Computed values

Task: estimate the DFT-r2SCAN result for AlO4Ta (P2/c).
Answer: mean Al-site bond distance (CN = 6) 1.914 Å

Task: estimate the DFT (LDA) result for InGaAsSb (Pmm2) (remark: without LO-TO splitting).
Answer: ω_max(Γ) 240 cm^-1

Task: estimate the DFT-PBEsol result for MgSrZn5 (I-4m2) (constrained to the SrMgAu5 lattice).
Answer: density of states within about 0.2 eV of the Fermi energy 0.331 states/eV per atom

Q: What does DFT-PBEsol give for HfO5Sc2 (C2/c) (remark: doubtful)?
A: The directional harmonic mean hole mass ⟨1/m_h*⟩⁻¹ is 2.041 m0.

Q: What does PET-OMAD-S (machine-learned potential) give for LiSSbSe (Pm)?
A: The E_f is -0.65 eV/atom.

Task: estimate the DFT-PBEsol result for AgAlSrZn2 (Imm2).
Answer: volume 20.5 A^3/atom

Task: estimate the optB88-vdW result for NbPd2V (P4/mmm) (constrained to the TaNbPd2 lattice).
Answer: density of states within about 0.2 eV of the Fermi energy 1.076 states/eV per atom and average Fermi velocity 3.496 10⁵ m/s

Task: estimate the SevenNet-l3i5 (machine-learned potential) result for AgRhS2 (R-3m).
Answer: K_0 79 GPa

Task: estimate the DFT-r2SCAN result for AlAs3BGa (P3m1).
Answer: cell parameter a 3.808 Å, unit cell dimension c 9.464 Å, theoretical density 4.642 g/cm³, mean nearest-neighbour distance 2.269 Å, shortest As–neighbor distance in the first coordination shell 2.080 Å and maximum first-shell As–neighbour separation r_max 2.442 Å

Q: What does DFT-PBEsol give for Au2NbV (P4/mmm) (+1.5% isotropic strain within the (110) plane)?
A: The volume is 16.2 A^3/atom.

Task: estimate the HSE06+D3(BJ) result for NbS2 (R-3m) (at 1.5 GPa) (remark: without LO-TO splitting).
Answer: ω_max(Γ) 439 cm^-1
In experiments on NbS2 (3-layer polytype, R3m) at ambient pressure, the highest zone-centre phonon is 450 cm⁻¹ (Raman spectroscopy).

Q: What does MS1 give for Mn2STe (Pmn2_1) (at 1.5 GPa)?
A: The theoretical E_gap is 0.28 eV.

Q: What does DFT (LDA) give for Au3Zn (I4/mmm)?
A: The E_f is -0.13 eV/atom.

Q: What does HSEsol give for S3SeSnTi (Pm) (at 4 GPa)?
A: The theoretical E_gap is 0.00 eV.

Q: What does PBEsol+DMFT give for TiCo2Ge (Fm-3m)?
A: The largest persistent d-electron local moment in the paramagnet is 0.491 μB, the instantaneous d-shell moment (maximum over sites) is 1.435 μB and the quasiparticle mass enhancement 1/Z is 1.887.

Task: estimate the DFT (LDA) result for As2Mo (C2/m) (constrained to the TaAs2 lattice).
Answer: density of states within about 0.2 eV of the Fermi energy 0.417 states/eV per atom